{"formula": "Fe₄Cr", "sg": "C2/m", "case": "uniaxially strained by +3.6% along [001]", "xc": "MEAM (force field)", "strain-induced change in total energy [meV atom⁻¹]": 12.06, "axial stress under uniaxial loading (tensile positive) [GPa]": 8.756}
{"formula": "Cr₂MgTe₄", "sg": "Fd3̄m", "case": "under 5 GPa", "xc": "GGA-PBE", "Poisson's ratio (Hill)": 0.391, "polycrystalline P-wave velocity [km/s]": 3.988, "transverse elastic wave velocity in the polycrystal [km/s]": 1.688, "Debye temperature ΘD from the average sound velocity [K]": 192.1}
{"formula": "diamond-cubic Si", "case": "under 8 GPa", "observed": "Si (Fd-3m) at ambient pressure: shear modulus 65.97 GPa (298 K), Young's modulus 162 GPa; Si (cubic, Fd-3m) at ambient pressure: C12 63.9 GPa (single crystal, 298 K); Si (diamond, Fd-3m) at ambient pressure: C11 166 GPa (ultrasonic wave propagation), C44 79.6 GPa (single crystal, pure)", "xc": "Tersoff (force field)", "Hill-averaged shear modulus GH [GPa]": 50.95, "Hill Young's modulus EH [GPa]": 135.2, "elastic stiffness c11 [GPa]": 172.7, "elastic stiffness c12 [GPa]": 109.5, "elastic stiffness c44 [GPa]": 70.20}
{"formula": "CrCuOS", "sg": "Pm", "case": "+2.4% [010]/[100] shear strain", "xc": "GGA-PBEsol", "remark": "doubtful: the cell may not be fully relaxed", "calculated minimum direct band gap [eV]": 0.502}
{"formula": "LaGaSc2O6", "sg": "R3", "xc": "vdW-DF-cx", "directionally averaged hole effective mass (harmonic mean) [m0]": 1.808}
{"formula": "Hg2BrI", "sg": "I4mm", "xc": "LDA", "volume [Å^3/atom]": 30}
{"formula": "Th2BiPTe2", "sg": "P-4m2", "xc": "r²SCAN", "D_calc [g/cm³]": 9.171, "mean distance to the closest neighbouring atom [Å]": 3.180, "unit-cell parameter a [Å]": 4.367, "c-axis length [Å]": 9.107, "average distance from the Bi site to its 8 nearest neighbors [Å]": 3.138}
{"formula": "SnSiO4", "sg": "Pc", "xc": "MACE-MPA-0 (machine-learned potential)", "volume [Å^3/atom]": 16}
{"formula": "ordered InP₀.₅Sb₀.₅", "sg": "R3m", "xc": "PET-OMAD-S (machine-learned potential)", "volume [Å^3/atom]": 30}
{"formula": "FeCo2Pd", "sg": "P-6m2", "xc": "LDA", "net spin moment [μB/atom]": 1.5}
{"formula": "MoNbSe₂S₂", "sg": "P6̄m2", "xc": "GFN1-xTB (tight binding)", "volume [Å^3/atom]": 18}
{"formula": "Al₆WZr", "sg": "C2/m", "xc": "SevenNet-l3i5 (machine-learned potential)", "B0 [GPa]": 128}